{"compound": "L11 PtCu", "space_group": "R-3m", "system": "(10-10) surface, 3.9 Å film", "method": "LDA", "computed energy band gap [eV]": 0.0}
{"compound": "Mo2AsP", "space_group": "Pmn21", "system": "(100) surface, 6.5 Å film", "method": "GGA-PBEsol", "computed energy band gap [eV]": 0.0}
{"compound": "2H-WTe₂", "space_group": "#194", "method": "HSE06@PBE", "remark": "doubtful: the step to a band edge, which was taken from another method's bands, may not hold here", "computed energy band gap [eV]": 1.2, "lab value": "WTe2 (1T' monolayer, Pmn21): band gap 0.06 eV (monolayer, film, doped, ARPES)"}
{"compound": "HfMoAs2", "space_group": "Imm2", "system": "(010) surface, 7.1 Å film", "method": "r²SCAN", "computed energy band gap [eV]": 0.0}
{"compound": "NbWS4", "space_group": "Pm", "method": "rev-vdW-DF2", "computed energy band gap [eV]": 0.0}
{"compound": "Li₂PtF₆", "space_group": "#136", "system": "(001) slab, t_film = 13.7 Å", "method": "HSE06@PBE", "computed energy band gap [eV]": 4.6}
{"compound": "MoSSe", "space_group": "P3m1", "system": "sheet, 2 layers", "method": "LDA", "computed energy band gap [eV]": 1.2, "lab value": "MoSSe (P3m1): band gap 1.96 eV (film, 1 layer, 13 K, scanning tunnelling spectroscopy)"}
{"compound": "marcasite-type FeSe₂", "system": "(010) slab, t_film = 17.4 Å", "method": "r2SCAN+rVV10", "remark": "doubtful", "computed energy band gap [eV]": 0.2, "lab value": "bulk FeSe2 (orthorhombic, Pnnm): band gap 1.0 eV"}
{"compound": "NiPdSi2", "space_group": "Pmn21", "system": "(100) surface, 6.8 Å film", "method": "AM05", "computed energy band gap [eV]": 0.0}
{"compound": "Si₅C₃Ge₂", "space_group": "#5", "system": "(100) slab, t_film = 11.4 Å", "method": "r²SCAN", "remark": "doubtful: the cells may differ in a second way, such as a distortion that only some of them made, so their differences needn't come from the stated change", "computed energy band gap [eV]": 0.4}
{"compound": "Al3GaP3As", "space_group": "Amm2", "method": "PBEsol0", "computed energy band gap [eV]": 2.5}
{"compound": "C11b Zr₂Pd", "system": "(100) slab, t_film = 5.0 Å", "method": "r²SCAN", "computed energy band gap [eV]": 0.0}
{"compound": "KRbSr₂Cl₆", "space_group": "#65", "method": "GGA-PBE", "computed energy band gap [eV]": 4.8}
{"compound": "TiO₂", "space_group": "#62", "system": "(010) slab, t_film = 5.6 Å", "method": "HSE", "computed energy band gap [eV]": 5.1, "lab value": "bulk TiO2 (phase not stated): band gap 3.2 eV"}
{"compound": "PbMgSeTe", "space_group": "R3m", "system": "(11-20) surface, 8.5 Å film", "method": "HSE", "computed energy band gap [eV]": 2.2}
{"compound": "delafossite InCuO2", "space_group": "R-3m", "method": "r²SCAN", "computed energy band gap [eV]": 0.5}
{"compound": "α-PbO2-type GeO₂", "system": "(010) slab, t_film = 8.1 Å", "method": "GGA-PBEsol", "computed energy band gap [eV]": 1.2, "lab value": "bulk GeO2 (rutile, P42/mnm): optical gap 5.35 eV (direct-allowed transition)"}
{"compound": "K₄Na₄SiGe₃As₈", "space_group": "#5", "method": "LDA", "computed energy band gap [eV]": 0.6}
{"compound": "Si₂GeSn", "space_group": "#160", "system": "(112̄0) slab, film thickness: 8.2 Å, termination: H", "method": "revPBE", "computed energy band gap [eV]": 1.2}
{"compound": "In₃PAsSb", "space_group": "#44", "system": "(100) slab, t_film = 10.9 Å", "method": "WC", "computed energy band gap [eV]": 0.5}
{"compound": "4H-SiC", "method": "HSE", "computed energy band gap [eV]": 3.2, "lab value": "band gap 3.26 eV (4H polytype)"}
{"compound": "α-cristobalite SiO₂", "method": "r2SCANh", "computed energy band gap [eV]": 7.0, "lab value": "SiO2 (α-quartz, P3121): band gap 8.9 eV"}
{"compound": "anatase HfO₂", "space_group": "#141", "system": "(001) slab, t_film = 7.8 Å", "method": "HSE06@PBE", "computed energy band gap [eV]": 5.5, "lab value": "HfO2 (phase not stated): band gap 5.6 eV (approximate, gate dielectric)"}
{"compound": "W₂Mo₅", "space_group": "#166", "system": "(0001) slab, t_film = 12.7 Å", "method": "GGA-PBE", "computed energy band gap [eV]": 0.0}
{"compound": "AuCu₄Al₅", "space_group": "#8", "system": "(010) slab, t_film = 4.1 Å", "method": "r²SCAN", "computed energy band gap [eV]": 0.0}
{"compound": "AlN", "space_group": "Fm-3m", "system": "(001) surface, 6.1 Å film", "method": "LDA", "computed energy band gap [eV]": 3.5, "lab value": "bulk AlN (wurtzite, P63mc): band gap 6.2 eV (298 K)"}
{"compound": "beta-tin Si", "space_group": "#141", "system": "(001) slab, t_film = 6.6 Å", "method": "BLYP", "computed energy band gap [eV]": 0.0, "lab value": "bulk Si (diamond, Fd-3m): band gap 1.11 eV (298 K)"}
{"compound": "Al₂NP", "space_group": "#156", "system": "(112̄0) slab, t_film = 6.9 Å", "method": "GGA-PBEsol", "computed energy band gap [eV]": 1.5}
{"compound": "BaH₂", "space_group": "#62", "system": "(010) slab, t_film = 4.1 Å", "method": "optB88-vdW", "computed energy band gap [eV]": 2.8}
{"compound": "Zn₂Al₅", "space_group": "#12", "system": "(001) slab, t_film = 8.3 Å", "method": "GGA-PBEsol", "computed energy band gap [eV]": 0.0}
{"compound": "3R-MoSe2", "space_group": "R3m", "method": "r2SCAN+rVV10", "computed energy band gap [eV]": 0.8, "lab value": "MoSe2 (3-layer polytype, R3m): optical gap 1.4 eV (nanostructure, 2 layers, 4 K, photoluminescence)"}
{"compound": "NbNO", "space_group": "#109", "system": "(100) slab, t_film = 7.8 Å", "method": "HSE06@PBE", "computed energy band gap [eV]": 2.9, "lab value": "NbNO (P21/c): band gap 2.3 eV (film, 40 nm, (100) face, absorption edge from transmittance and reflectance)"}